DFT results

[DFT-PBEsol] AlNaO4Si in I-4: elastic stiffness constant C33 = 86.33 GPa, elastic stiffness constant C44 = 36.16 GPa, Poisson's ratio (Hill) = 0.255, longitudinal wave velocity of the polycrystalline aggregate = 6.379 km s⁻¹, transverse sound velocity v_t of the polycrystalline aggregate = 3.660 km s⁻¹, Debye temperature Θ_D from the average sound velocity = 508.9 K [expt.: AlNaO4Si (nepheline, P63): Poisson's ratio = 0.24 (natural mineral, Vishnevya Mts)]
[PET-OMAD-S (machine-learned potential)] beta-Sn in I41/amd: mean atomic volume = 26.8 Å3/atom [expt.: volume = 27.05 Å³/atom (diffraction)]
[DFT-HSE06] K2O5S2 in P21/m, ε_biax = -2.25% in the (001) plane, all other strains zero: average nearest-neighbor distance = 1.751 Å, shortest center-to-vertex distance in the K coordination polyhedron = 2.653 Å, longest K bond length in the first coordination shell = 2.986 Å
[DFT-r2SCAN] AlBIn2N4 in I-4, +1% uniaxial deformation along [110]: lattice constant c = 8.463 Å, crystallographic density D_x = 5.987 g/cm³, average nearest-neighbor distance = 1.791 Å, shortest center-to-vertex distance in the In coordination polyhedron = 2.152 Å, longest In bond length in the first coordination shell = 2.208 Å, ⟨ε_⊥⟩ = -0.308 %
[DFT-HSE06] RuIn2 in P4/mmm: N(E) within ~0.2 eV of E_F = 0.332 states/eV per atom, mean Fermi velocity ⟨v_F⟩ = 9.605 10⁵ m/s
[HSE12] Ti3S2Te4 in P3m1: calculated band-gap energy = 0.00 eV
[DFT-r2SCAN] Bi2STe in R3m: N(E) within ~0.2 eV of E_F = 0.457 states/eV per atom, mean Fermi velocity ⟨v_F⟩ = 6.781 10⁵ m/s
[PET-OMat-S+D3(BJ) (machine-learned potential)] BaSeSrTe in R3m: elastic stiffness constant C44 = 30.79 GPa, Poisson's ratio (Hill) = 0.261, longitudinal wave velocity of the polycrystalline aggregate = 3.621 km s⁻¹, transverse sound velocity v_t of the polycrystalline aggregate = 2.059 km s⁻¹, Debye temperature Θ_D from the average sound velocity = 206.2 K
[GFN1-xTB (tight binding)] CSi6Sn in P3m1 (remark: without LO-TO splitting): highest phonon wavenumber at q = 0 (without LO–TO splitting) = 501 cm⁻¹
[PET-OMAD-S (machine-learned potential)] Al2GaMgZn in I4mm: mean atomic volume = 18.0 Å3/atom
[PET-OMAD-S (machine-learned potential)] Ga4PAs2Sb in P-42m: mean atomic volume = 23.4 Å3/atom
[DFT-r2SCAN] HfN3TiZr in P-6m2: crystallographic density D_x = 8.978 g/cm³, average nearest-neighbor distance = 2.217 Å, unit-cell edge length a = 3.094 Å, lattice constant c = 16.04 Å, average distance from the Ti site to its 6 nearest neighbors = 2.188 Å
[DFT-r2SCAN] Al4InLa2Zn3 in P-4m2: crystallographic density D_x = 5.575 g/cm³, average nearest-neighbor distance = 2.707 Å, unit-cell edge length a = 4.334 Å, lattice constant c = 11.05 Å, average distance from the In site to its 4 nearest neighbors = 2.701 Å
[DFT-r2SCAN] Pb5Se4Te in C2/m, +1.5% uniaxial deformation along [001]: calculated band-gap energy = 0.65 eV
[SevenNet-l3i5 (machine-learned potential)] Hf2PZr2 in P-3m1 (remark: without LO-TO splitting): highest phonon wavenumber at q = 0 (without LO–TO splitting) = 364 cm⁻¹
[DFT-HSE06] Cd3MgSSe3 in R3m, +1% isotropic strain within the (0001) plane: mean atomic volume = 27.8 Å3/atom
[DFT-HSE06] BeCd4Te5 in I-4: electron effective mass = 0.12 m_0
[DFT-PBEsol] AlNi2 in P-62m: formation enthalpy = -0.43 eV per atom
[PBEsol+DMFT] CoSiY in P4/nmm: maximum dynamically screened moment of a d shell in the paramagnetic state = 0.208 μB, largest instantaneous d-shell magnetic moment = 1.395 μB, quasiparticle mass enhancement factor m*/m_b = 1.148
[DFT-r2SCAN] C4HfSi3 in R3m: crystallographic density D_x = 5.532 g/cm³, average nearest-neighbor distance = 1.919 Å, unit-cell edge length a = 3.181 Å, lattice constant c = 31.95 Å, average distance from the Hf site to its 4 nearest neighbors = 2.107 Å
[DFT-r2SCAN] AgGaS4Zn2 in I-42m: electron effective mass = 0.19 m_0
[r2SCAN+D3(BJ)-ATM] Cs2KLa3Te6 in C2/m: calculated band-gap energy = 2.01 eV
[DFT-r2SCAN] AuCdKS2 in P2/c: mean atomic volume = 26.2 Å3/atom
[DFT-r2SCAN] Re3Ta in P2/m: N(E) within ~0.2 eV of E_F = 0.803 states/eV per atom, mean Fermi velocity ⟨v_F⟩ = 5.598 10⁵ m/s, directionally averaged bare plasma frequency = 7.757 eV, direction-averaged resistivity scaling figure of merit (ρ_0λ) = 5.699 10⁻¹⁶ Ω m²